AlWTaTi (P4mm, tetragonal)
functional: BEEF-vdW
density of states within about 0.2 eV of the Fermi level: 0.594 states/eV per atom
mean Fermi velocity: 2.804 10⁵ m/s

SnHgSeTe (P-6m2)
functional: HSE06
density of states within about 0.2 eV of the Fermi level: 0.116 states/eV per atom

Al2NiPd3La2 (P3m1, trigonal)
functional: OFR2
density of states within about 0.2 eV of the Fermi level: 0.598 states/eV per atom

InBNAs (R3m, rhombohedral)
functional: r2SCAN+D3(BJ)
density of states within about 0.2 eV of the Fermi level: 0.027 states/eV per atom

Y2PtNi (P4/mmm)
functional: HSE12
density of states within about 0.2 eV of the Fermi level: 0.448 states/eV per atom

SnAs (P63/mmc)
functional: LDA
density of states within about 0.2 eV of the Fermi level: 0.284 states/eV per atom

Zr2N (P42/mnm, tetragonal)
functional: WC
density of states within about 0.2 eV of the Fermi level: 0.506 states/eV per atom

rhombohedral lanthanum orthoferrite, +2.4% biaxial strain in the (0001) plane
functional: PBEsol
density of states within about 0.2 eV of the Fermi level: 0.542 states/eV per atom
spin polarisation near the Fermi level: -64.47 %
largest spin moment on one atom: 2.662 μB
lab value: unstrained LaFeO3 (orthorhombic perovskite, Pnma): ordered moment = 3.9 μB (for Fe)

Mn3Ge (P63/mmc, hexagonal)
functional: LDA
density of states within about 0.2 eV of the Fermi level: 1.224 states/eV per atom
spin polarisation near the Fermi level: 42.79 %
largest spin moment on one atom: 1.611 μB
lab value: ordered moment = 2.5 μB (for Mn, roughly, at 100 K, by neutron diffraction, on a powder)

Al4Ir5Ta (P4/mmm, tetragonal)
functional: LDA
density of states within about 0.2 eV of the Fermi level: 0.194 states/eV per atom

Al5Ir3 (P2/m, monoclinic), on the lattice of Ag3Al5
functional: r2SCAN+SOC
density of states within about 0.2 eV of the Fermi level: 0.429 states/eV per atom

IrCa2B (R3m, rhombohedral)
functional: HISS+SOC
density of states within about 0.2 eV of the Fermi level: 0.474 states/eV per atom